Calculated properties

formula  space group  case  functional  remark  result  experiment
RhSbO4(0 1 0) surface  P2_1/c  4.6 Å film  HSE06  -  electron affinity 5.93 eV  -
EuMoO4  C2/c  -  PBEsol  -  lattice constant a 7.482 Å; lattice constant b 11.51 Å; lattice constant c 5.290 Å  -
BaNiGe  P4/nmm  -  r2SCAN  -  lattice constant a 4.132 Å; lattice constant c 9.869 Å; density 5.294 g/cm³; mean distance to the nearest neighbour 2.691 Å; shortest distance between two atoms 2.353 Å  -
Ta2TiW3Mo10  Pmmm  -  MS1  -  computed band gap 0.00 eV  -
ordered Ta0.25Nb0.75CoP  Pm  -  SOGGA11  -  density of states within about 0.4 eV of the Fermi level 0.737 states/eV per atom; energy of mixing from TaCoP and NbCoP in the Pnma structure -2.125 meV/atom  -
Y2PtTe  -  (11-20) film, about 12 Å thick (on the ordered crystal's own axes), with Ni for the outermost Pt  HSE06  doubtful: the average over energy may be far from the value at the Fermi level itself, and can even change the other way  density of states within about 0.2 eV of the Fermi level 0.282 states/eV per atom  -
cohenite (Fe3C)  -  -  r2SCAN  -  density 7.738 g/cm³; mean distance to the nearest neighbour 2.018 Å; lattice constant a 5.177 Å; lattice constant b 6.526 Å; lattice constant c 4.562 Å; mean distance from Fe to its 2 nearest neighbours 2.028 Å  density 7.66 g/cm³ (cementite, specific gravity, phase in cast iron), a = 5.084, b = 6.738, c = 4.514 Å (60 K, diffraction, on the paper's own axes)
Pt6AgIn  P4/mmm  neutral antisite Pt on the In sublattice, 32-atom cell  PBEsol  -  density of states within about 0.4 eV of the Fermi level 0.888 states/eV per atom  -